Computed values

TaTi3Si2Ge2 in Pmmm (-4.5% biaxial strain in the (100) plane, other dimensions held) was studied in PBEsol (remark: doubtful: the average over energy may be far from the value at the Fermi level itself, and can even change the other way), where its near-Fermi-level density of states (DOS, window half-width ≈ 0.2 eV) equals 0.577 states/eV per atom.
Ta2MoC3 in C2/m was studied in optB88-vdW, where its near-Fermi-level density of states (DOS, window half-width ≈ 0.4 eV) equals 0.405 states/eV per atom.
CdMnTe2 in Cm ((001) biaxial strain, ε = -0.75%) was studied in PBE, where its largest on-site spin moment equals 4.651 Bohr magnetons, its energy relative to the unstrained structure equals 0.834 meV per atom and its avg. in-plane stress (+ = tension) equals -0.493 GPa.
LaYS3 in P3m1 (+1.2% uniaxial strain parallel to [0001]) was studied in GW (G0W0@PBE), where its computed direct band gap equals 3.288 eV. In experiments on unstrained LaYS3 (P21/m), the band gap is 2.0 eV (at an unstated temperature).
Within PBEsol, GeSiN2O in Cc is found to have a CBM effective mass of 0.42 m₀.
Within PET-OMat-S (machine-learned potential), HfMoS4 in P-4m2 is found to have a lowest q = 0 optical phonon frequency ν_opt (minus sign if imaginary) of -63.50 cm⁻¹.
NbRu2Al in Fm-3m was studied in r²SCAN, where its Poisson's ratio from the Hill-averaged bulk and shear moduli equals 0.271, its longitudinal sound speed in the polycrystalline material equals 6.815 km/s, its isotropic aggregate VS equals 3.818 km/s and its θD from the mean sound velocity equals 517.5 K.
PrGdS3 in Cmcm was studied in PBE+U, where its ΔEf equals -2.34 eV/atom.
Within PBEsol, rutile GeO2 ((001) biaxial strain, ε = +1.2%) is found to have a relative change in the (001) interplanar spacing of -0.711 %.
Hf3CN2 in P-3m1 (+2% uniaxial strain parallel to [0001]) was studied in PBE, where its near-Fermi-level density of states (DOS, window half-width ≈ 0.2 eV) equals 0.262 states/eV per atom.
Within rev-vdW-DF2, SnSe in P4/nmm is found to have a D_calc of 5.964 g/cc, an average nearest-neighbor distance of 2.892 angstrom, a lattice parameter along the a axis of 5.145 angstrom, a lattice constant c of 4.158 angstrom and a mean Se-site bond distance (CN = 4) of 2.892 angstrom. Experiment gives SnSe (orthorhombic distorted rock salt, Pnma) a density of 6.18 g/cm³ (300 K).
Within PBE, HfWNbC3 in P3m1 (keeping the HfWVC3 lattice) is found to have a ρλ figure of merit for c-axis transport of 12.30 10⁻¹⁶ Ω m².
BN in P63/mmc (+1% (0001) biaxial strain, out-of-plane dimension fixed) was studied in GLLB-SC, where its CBM effective mass equals 0.71 m₀.
Within LDA+SOC, a 2D form of Zr2S3Se is found to have an ionization potential of 6.84 eV.
NiAl5 in R-3c was studied in MACE-MPA-0 (machine-learned potential) (remark: without LO-TO splitting), where its highest phonon wavenumber at q = 0 (without LO–TO splitting) equals 341 cm⁻¹.
Within PBE+D3(BJ), GaS in P-6m2 ((0001) biaxial strain, ε = -1.5%) is found to have a lattice parameter along the a axis of 3.535 angstrom, a lattice constant c of 15.46 angstrom, a D_calc of 4.041 g/cc, an average nearest-neighbor distance of 2.325 angstrom, a shortest Ga–neighbor distance in the first coordination shell of 2.325 angstrom and a maximum first-shell bond length around gallium of 2.445 angstrom. When unstrained GaS (P63/mmc) is measured, the density is 3.864 g/cm³.